Calculated properties

Crystal	Space group	Case	Theory	Volume [Å³ per atom]	measured
monoclinic WReSe₄	Cm, monoclinic	(100) in-plane biaxial strain of -0.8%	PBE+D3(BJ)	19.5	-
orthorhombic Ca₃SiO	Imma, orthorhombic	-	PET-OMAD-S (machine-learned potential)	20.2	Ca3SiO (Pnma): volume 20.98 Å³/atom (diffraction)